Calculated properties

Formula & Symmetry & System & Theory & Result & experiment \\
\hline
ZrWAlC & #187 & - & GGA-PBEsol & density of states within about 0.4 eV of the Fermi level 0.507 states/eV per atom & - \\
cubic perovskite AgMgF$_{3}$ & #221 & - & GGA-PBEsol & formation energy -2.42 eV per atom & - \\
GeSi$_{3}$O$_{8}$ & #65 & under biaxial strain of -1.5% in the (001) plane & GGA-PBE & hole mass (harmonic mean over directions) 1.245 m_e & - \\
orthorhombic perovskite LaInO$_{3}$ & - & under biaxial strain of -1% in the (001) plane & PET-MAD-S 1.6 (machine-learned potential) & volume 13.9 Å³ per atom & unstrained LaInO3 (Pnma): volume = 13.97 Å³/atom (295 K, diffraction) \\
In$_{3}$AlPSb$_{3}$ & #160 & - & PET-OMat-S (machine-learned potential) & formation energy 0.01 eV per atom & - \\
Sn$_{3}$ZrS$_{4}$Se$_{4}$ & #164 & - & GLLB-SC & mean electron effective mass 0.50 electron masses & - \\
Li$_{2}$AgAl & #216 & - & SCAN & volume 14.9 Å³ per atom & volume = 16.00 Å³/atom (diffraction) \\
cubic Y$_{2}$O$_{3}$ & #206 & - & PBE0@PBE & theoretical smallest direct gap 6.456 eV & band gap = 5.6 eV (approximate value) \\